## rhombohedral CsKInBi (No. 160)
DFT (r2SCAN) results
harmonic mean of the directional hole effective masses: 0.643 m₀

## monoclinic ordered HfS1.5Se0.5 (No. 8)
r2SCAN+D3(BJ) results
harmonic mean of the directional hole effective masses: 0.744 m₀

## monoclinic Y3Sc3In2N8 (No. 10)
LAK results
harmonic mean of the directional hole effective masses: 0.493 m₀

## trigonal CsAlAsH (No. 156), +2.4% biaxial strain in the (0001) plane, other dimensions held
DFT (LDA) results
harmonic mean of the directional hole effective masses: 1.444 m₀
E(ε) − E(0): 8.284 meV/atom
average in-plane stress (tensile positive): 2.438 GPa

## Ga5Al3TeSe7 (P3m1), at 3 GPa
rev-vdW-DF2 results
remark: doubtful: the gap is so narrow that the bands may be inverted
harmonic mean of the directional hole effective masses: 0.272 m₀

## monoclinic Ag2ZnSiSSe3 (No. 8), -2.4% biaxial strain in the (001) plane
DFT-PBEsol results
remark: doubtful
harmonic mean of the directional hole effective masses: 0.422 m₀

## tetragonal Bi2O2Se (bismuth oxyselenide) (No. 139), +1.5% uniaxial strain along [100], other dimensions held
OFR2 results
harmonic mean of the directional hole effective masses: 0.520 m₀
experiment: unstrained Bi2O2Se (I4/mmm): hole mass 2.41 m_e (single crystal, longitudinal, ARPES)

## monoclinic C12H8AgN5O3 (No. 5), at 4 GPa
r2SCAN+D3(BJ)-ATM results
remark: doubtful
harmonic mean of the directional hole effective masses: 3.924 m₀

## triclinic In5AlAs2P4 (No. 1), +0.5% biaxial strain in the (010) plane
DFT-PBEsol results
harmonic mean of the directional hole effective masses: 0.143 m₀
E(ε) − E(0): 0.320 meV/atom
average in-plane stress (tensile positive): 0.541 GPa

## tetragonal Cs2KSnOF5 (No. 107)
DFT (r2SCAN) results
remark: doubtful
harmonic mean of the directional hole effective masses: 2.573 m₀

## monoclinic ordered PbCd2Se1.5Te1.5 (No. 8), at 4.5 GPa
DFT-PBEsol results
harmonic mean of the directional hole effective masses: 0.592 m₀

## tetragonal ZnSe (zinc monoselenide) (No. 136)
GLLB-SC results
harmonic mean of the directional hole effective masses: 0.348 m₀
experiment: ZnSe (zincblende, F-43m): hole mass 0.6 m_e (300 K)

## Si8H19AlCl2N2 (P21)
vdW-DF3-opt2 results
harmonic mean of the directional hole effective masses: 2.596 m₀

## Na2Sb2SeS3 (C2/m)
DFT-PBEsol results
remark: doubtful
harmonic mean of the directional hole effective masses: 0.908 m₀

## gamma-tellurium(IV) oxide, +2.25% shear strain between [010] and [100]
DFT-PBEsol results
harmonic mean of the directional hole effective masses: 2.997 m₀
E(ε) − E(0): 0.685 meV/atom
τ_shear: 0.644 GPa

## CsIn4I5 (R-3m)
DFT-PBEsol results
harmonic mean of the directional hole effective masses: 0.474 m₀
isotropic shear modulus μ (Hill approximation): 6.39 GPa
VRH-averaged elastic modulus E: 16.95 GPa
C11: 24.60 GPa
C12: 9.00 GPa